Calculated properties

Compound, Space group, System, experimental value, Method, Remark, Result
ZnLaPO, No. 129, (100) in-plane biaxial strain of +1%, -, GGA-PBE, -, mean electron effective mass 0.26 electron masses
Re3Mo, No. 194, -, -, DFT-LDA, -, density of states within about 0.2 eV of the Fermi level 1.047 states/eV per atom
hexagonal diamond Sn, P63/mmc, -, Sn (I41/amd): bulk modulus 55 GPa (298 K), GFN1-xTB (tight binding), -, bulk modulus 58 GPa
SnS2, Fd-3m, -, "SnS2 (berndtite, P-3m1): density 4.5 g/cm³ (synthetic)", GGA-PBEsol, -, lattice constant a 10.35 Å; density 4.377 g/cm³; mean distance to the nearest neighbour 2.572 Å
Nb2O5, Pbam, +1% uniaxial strain along [010], "Nb2O5 (α): electron mass 4 m_e (oxygen-deficient, n-type, Seebeck effect)", WC, -, mean electron effective mass 0.97 electron masses
Mn4PbSeTe4, No. 160, -, -, GGA-PBEsol, -, net magnetic moment 1.94 μB per atom
Nb4AlC3, P63/mmc, -, "a = 3.123, c = 24.109 Å (413 MAX phase), density 6.98 g/cm³", GGA-PBEsol, -, lattice constant a 3.120 Å; lattice constant c 24.12 Å; density 7.098 g/cm³; mean distance to the nearest neighbour 2.267 Å; shortest distance from Al to its first shell of neighbours 2.880 Å; longest distance from Al to its first shell of neighbours 3.120 Å
rock-salt PbTe, -, (001) in-plane biaxial strain of -2%, unstrained PbTe (Fm-3m): volume 33.90 Å³/atom (diffraction), DFT-LDA, -, volume 30.8 Å³ per atom
VTiO4, No. 65, (100) in-plane biaxial strain of +2.4%, -, GGA-PBEsol, -, "density of states within about 0.2 eV of the Fermi level 0.518 states/eV per atom; spin polarisation near the Fermi level 99.25 %; largest spin moment on one atom 0.928 μB; energy relative to the unstrained cell 19.54 meV/atom; mean in-plane stress, positive in tension 12.67 GPa"
LaFe9Ga4B, I4/mcm, -, -, GGA-PBE, -, lattice constant a 8.423 Å; lattice constant c 11.63 Å
NiCoMo2P2, No. 189, (0001) in-plane biaxial strain of +0.5%, -, MACE-MPA-0 (machine-learned potential), -, volume 11.9 Å³ per atom
ordered CdSe0.5Te0.5, No. 115, -, -, BLYP, -, energy relative to the R-3m structure -211.7 meV/atom
Nb4Na2O11, No. 12, -, Nb4Na2O11 (C2/c): band gap 3.6 eV (powder), GGA-PBEsol, -, calculated smallest direct gap 2.695 eV
Ta3Se2S4, -, "two-dimensional structure, in the Mo3Se2S4 lattice", -, GGA-PBEsol, -, density of states within about 0.2 eV of the Fermi level 0.769 states/eV per atom
TiSiO4, No. 69, under 6 GPa, -, GGA-PBE, doubtful, lattice constant a 5.458 Å; lattice constant c 13.85 Å; mean distance from the Ti site to its 4 nearest neighbours 1.780 Å
ordered W0.5Mo0.5S2, -, "two-dimensional structure, ε_biax = -0.5% in plane", -, GFN1-xTB (tight binding), -, mean electron effective mass 0.52 electron masses